Calculated properties

Crystal, Symmetry, Case, Theory, Atomic volume [Å³ per atom], experimental value
hexagonal WC, P-6m2, +1.6% uniaxial strain along [0001], rev-vdW-DF2, 10, unstrained WC (P-6m2): volume 10.38 Å³/atom (diffraction)
AlIn2P2N, Cm, -, PET-OMat-S (machine-learned potential), 20, -
TiSi3C4, Amm2, +1.5% uniaxial strain along [010], DFT-PBEsol, 11, -
alpha-germanium monoselenide, -, -, r2SCAN+rVV10, 24, volume 22.57 Å³/atom (diffraction)
BaLu2O4, Fd-3m, -, DFT (LDA), 16, -
BiMgBaBr, R-3m, -, DFT-PBEsol, 35, -
CuAg2, P4/nmm, -, OFR2, 15, -
AgCaSb, P6_3mc, -, DFT (LDA), 23, AgCaSb (Pnma): volume 24.75 Å³/atom (diffraction)
InAlBAs3, Cm, -, PET-OMAD-S (machine-learned potential), 21, -
TaAsO5, P4/nmm, -2.4% uniaxial strain along [110], optPBE-vdW, 13, -
PbB2HfO6, R-3, -, MS-B86bl, 13, -
Sc2MgSe, R-3m, -, vdW-DF3-opt1, 22, -
Al2Ti6O, P-3m1, -, MACE-MPA-0 (machine-learned potential), 15, -
Hg3Cd2S2Te3, R3m, -, DFT-r2SCAN, 31, -
V2Pd, Fd-3m, -, DFT-r2SCAN, 14, -
NbTaAs2P2, P1, -, SevenNet-0 (machine-learned potential), 17, -
Rb4K4Se3S, Pm, -, DFT-r2SCAN, 35, -
Pb2Zn3SiP6, C2, -, DFT-PBEsol, 22, -
HfRb2Br4I2, C2/m, -, MS-PBEl, 44, -
Cd4MgZnSe5Te, Cm, -3% biaxial strain in the (001) plane, DFT-r2SCAN, 28, -
Bi2Mg2Ca, P-3m1, at 0.5 GPa, r2SCAN-L, 29, "Bi2Mg2Ca (P-3m1) at ambient pressure: volume 29.57 Å³/atom (173 K, diffraction)"
orthorhombic chromium monoboride, -, -, SCAN, 8, volume 8.55 Å³/atom (diffraction)
Sb8Te3S9, Pm, -, r2SCAN+D3(BJ), 27, -
Al4GaN5, I-4, -, DFT-PBEsol, 11, -
half-Heusler RuNbSb, F-43m, -, DFT (LDA), 19, -
Hf2GaBi3, P-4m2, -, MS-B86bl, 24, -
A15 V3Sn, Pm-3n, -1.5% uniaxial strain along [110], GAM, 15, unstrained V3Sn (Pm-3n): volume 15.44 Å³/atom (diffraction)
AgBO2, I-42d, -, r2SCAN+rVV10, 9, -
RuNbSi, P-6m2, -, BLYP, 16, -
AlMoTi2, Ama2, -, r2SCAN+SOC, 16, -
Hg2CdZnS4, I-4, -, PBEsol+D3(BJ), 23, -
Ti2HfSiC4, P3m1, +0.8% biaxial strain in the (0001) plane, TM, 13, -